First-principles data

crystal  symmetry  case  method  remark  atomic volume [Å³ per atom]  experimental value
MnGe₃Se₃Te  P4/mmm  -  PBEsol  not the ground state  21.9  -
Na₃ClI₂  P-3m1  +1.5% (0001) biaxial strain  PBE  -  31.1  -
Mg₃Zn₅O₈  P3m1  +2% (11-20) biaxial strain  rigid-ion Morse (force field)  -  12.0  -
GeSiC₂  R3m  -  BLYP  -  11.7  -
ScTiAl₂O₆  I-42m  5 GPa  LDA  -  8.8  -
IrCoGe  P6₃/mmc  -  PBEsol  -  12.6  -
Cu₂TlSe₂  I4/mmm  -  PBEsol  -  20.2  -
GaS  R3m  -  LDA  -  20.6  GaS (P63/mmc): volume 21.57 Å³/atom (diffraction)
In₂Ga₂Se₃Te  Cm  +1% (100) biaxial strain  PBE+D3(BJ)  -  28.6  -
PdH  Fm-3m  -0.8% (001) biaxial strain  WC  -  8.5  unstrained PdH (Fm-3m): volume 8.12 Å³/atom (diffraction)
CoPd  P4/mmm  +2% biaxial strain in the (001) plane  PBEsol  -  13.0  -
Cd₄SSeTe₂  Pm  +3% (001) biaxial strain  Stillinger-Weber (force field)  -  31.0  -